Computed values

| formula | space group | system | functional | remark | volume [Å³ per atom] | expt. |
|---|---|---|---|---|---|---|
| In4AlP4Sb | R3m | +0.5% strain applied along the [0001] axis | mBEEF | - | 26 | - |
| Pb6STe5 | C2/m | -2% (010) biaxial strain | GFN1-xTB (tight binding) | - | 28 | - |
| Ag2Sn3SiAs6 | P1 | - | MACE-MPA-0 (machine-learned potential) | - | 27 | - |
| Y2AsPO6 | R3m | - | r²SCAN | - | 17 | - |
| Pt3ZnPbSb | P21/m | - | PBEsol | - | 19 | - |
| C10H6F6N2O2 | P-1 | at 2 GPa | r²SCAN+D4 | - | 9 | C10H6F6N2O2 (P-1) at ambient pressure: volume 10.64 Å³/atom (294 K, diffraction) |
| C2H4N2Te2 | P21/c | - | PET-MAD-S 1.6+D3(BJ) (machine-learned potential) | doubtful: it relaxed to a cell whose proportions differ from the given one's by over 8% | 15 | - |
| NiGeO2 | P1 | at 4 GPa | PBEsol | - | 10 | - |
| high-temperature barium metasilicate | - | - | PBEsol | - | 16 | - |
| C2H12B2N2 | P21/c | at 2 GPa | PET-OMAD-S+D3(BJ) (machine-learned potential) | - | 6 | C2H12B2N2 (P21/c) at ambient pressure: volume 7.55 Å³/atom (100 K, diffraction) |
| CrPd3 | I4/mmm | at 10 GPa | r²SCAN | - | 14 | - |
| Zr9Pd11 | I4/m | at 16 GPa | r²SCAN | - | 17 | - |
| MgCrMoO6 | Cm | - | PBEsol | - | 13 | - |
| Ca2AuC | Cmcm | - | PBEsol | - | 20 | - |
| Cs2InCrCl6 | Fm-3m | - | r²SCAN50 | not the ground state | 31 | - |
| NbW3Co8 | P-4m2 | - | SevenNet-l3i5 (machine-learned potential) | - | 12 | - |